Task: estimate the r²SCAN+U result for Mg3V2O5 (space group P21/m, monoclinic).
Answer: volumetric mass density 4.39 g/cm³ and energy above the convex hull of competing phases 42 meV per atom

Task: estimate the r²SCAN+DMFT at 600 K with a fixed double counting, paramagnetic result for Co7Ge3 (space group C2/m, monoclinic).
Answer: paramagnetic DMFT band gap 0.0 eV, largest instantaneous local magnetic moment along one axis from DMFT 1.61 Bohr magnetons and DMFT long-time local moment along one axis in the paramagnetic state, maximum over sites 1.00 Bohr magnetons

Q: What does r²SCAN+U give for MgFe2Al2HfV2O12 (space group P1, triclinic)?
A: The maximum local moment m_max is 3.85 Bohr magnetons, the μ_0M_s is 0.35 T and the magnetic energy difference ΔE = E_other − EFM (lowest-energy other order) is -62 meV per magnetic atom.

Q: What does r2SCAN give for Ti3TaFe2Ru6Ge4 (space group R-3m)?
A: The volumetric mass density is 10.10 g/cm³, the energy above the convex hull of competing phases is 79 meV per atom, the E_coh per atom is 5.84 eV/atom and the total density of states (TDOS) at EF is 0.20 per eV per atom.

Task: estimate the r2SCAN result for Mg2Zr (space group I4/mmm, tetragonal).
Answer: E_f 0.00 eV/atom

Q: What does r2SCAN give for the (100) facet of Zr4PtSi4 (space group P21/c, monoclinic)?
A: The work function φ is 4.44 eV.

Q: What does r²SCAN+rVV10 give for CaAuSb (space group P63/mmc, hexagonal)?
A: The volume is 25.1 Å^3/atom.
In the lab, it shows a volume of 23.85 Å³/atom (diffraction).

Task: estimate the r2SCAN result for the (103) facet of Fe7Co3Al10 (space group P2/m, monoclinic).
Answer: γ_surf 2.31 J/m²

Q: What does r2SCAN give for ScTiN2 (space group P4/mmm, tetragonal)?
A: The volumetric mass density is 4.85 g/cm³, the energy above the convex hull of competing phases is 37 meV per atom, the E_coh per atom is 6.60 eV/atom and the total density of states (TDOS) at EF is 0.28 per eV per atom.

Task: estimate the r2SCAN result for YCoSi2 (space group Immm, orthorhombic).
Answer: bulk modulus B0 130 GPa

Task: estimate the G₀W₀@r²SCAN result for Sr3Al3N5 (space group P-1, triclinic).
Answer: lowest direct r2SCAN+G0W0 bandgap 3.97 eV and difference between the direct and fundamental band gaps (G0W0 from r2SCAN) 0.19 eV

Task: estimate the derived from the RPA on formation and cohesion (on r²SCAN's orbitals) result for L12 LaSn3 (space group Pm-3m).
Answer: compound formation energy per tin atom in the random phase approximation -0.81 eV